Formula & Symmetry & Method & Remark & Magnetic moment [μB/atom] & experimental value \\
\hline
Nd₂Zr₃N₃ & P3m1 & r2SCAN meta-GGA & 4f moments left out; the magnetic order is undecided & 0.05 & - \\
Mo₃Bi & Pmma & r²SCAN+rVV10 & - & 0.00 & - \\
CoZn₂Sn & P4₂/mnm & DFT (PBEsol) & - & 0.00 & - \\
Sr₅P₂O₂ & Pbam & r2SCAN meta-GGA & - & 0.00 & - \\
Ga₂Te₃ & Cmcm & r²SCAN+rVV10 & - & 0.00 & - \\
MgMnCo3Ge & P63mc & r²SCAN+rVV10 & - & 1.45 & - \\
BaNiTiO4 & Pmc21 & r²SCAN+U & - & 0.00 & - \\
GeV2Se5 & P-1 & r²SCAN+rVV10 & - & 0.38 & - \\
ZrV₆O₈ & I-42m & r²SCAN+U & - & 0.00 & - \\
barringerite (Fe₂P) & - & r2SCAN meta-GGA & - & 1.05 & saturation moment per atom = 0.9567 μB (hexagonal Fe2P type, magnetisation) \\
Au₄ZrO₄ & I-4m2 & r2SCAN meta-GGA & - & 0.00 & - \\
La₃CuO₅ & P2₁/c & r2SCAN meta-GGA & - & 0.00 & - \\